DFT results

Task: estimate the r²SCAN result for Hf6GeAs2 (space group P3, #143).
Answer: lattice constant a 7.225 Å, lattice constant c 7.596 Å, density 12.51 g/cm³ and mean distance to the nearest neighbour 2.748 Å

Q: What does SG4 give for Pb2Zn5S5Se2 (space group R3m, #160) (remark: doubtful: it includes the strain energy of another functional's geometry)?
A: The formation energy is -0.52 eV per atom.

Q: What does rVV10 give for C4H8N2O3 (space group P21, #4)?
A: The electron effective mass is 3.17 electron masses.

Q: What does GGA-PBEsol give for Cs4RbLiO2Se (space group P4/mmm, #123)?
A: The electron effective mass is 0.35 electron masses.

Q: What does LDA give for MnAgTl2Te4 (space group I-42m, #121)?
A: The magnetic moment is 0.48 μB per atom.

Q: What does r²SCAN give for KMnVF6 (space group P312, #149) (-3% biaxial strain in the (0001) plane, other dimensions held)?
A: The magnetic moment is 0.78 μB per atom.

Task: estimate the GGA-PBEsol result for MgRhF6 (space group P-3, #147).
Answer: magnetic moment 0.08 μB per atom

Task: estimate the BEEF-vdW result for MnCo (space group Pnma).
Answer: volume 10.5 Å³ per atom

Task: estimate the PET-MAD-S 1.6+D3(BJ) (machine-learned potential) result for BaNb2O6 (space group Pmma, #51) (+1.6% biaxial strain in the (010) plane).
Answer: volume 14.3 Å³ per atom
Measurements on unstrained BaNb2O6 (P21/c) find a volume of 13.86 Å³/atom (diffraction).

Q: What does rVV10 give for C10H7F2N3O (space group P-1, #2) (at 1.5 GPa)?
A: The volume is 9.2 Å³ per atom.
In the lab, C10H7F2N3O (P-1) at ambient pressure shows a volume of 10.66 Å³/atom (294 K, diffraction).

Task: estimate the rVV10 result for C6Al2Cl10N2S4 (space group P-1) (remark: doubtful).
Answer: hole mass (harmonic mean over directions) 2.660 m_e

Q: What does PET-MAD-S 1.6 (machine-learned potential) give for PbSnSeTe (space group Pmm2) (+2.4% biaxial strain in the (001) plane)?
A: The volume is 32.5 Å³ per atom.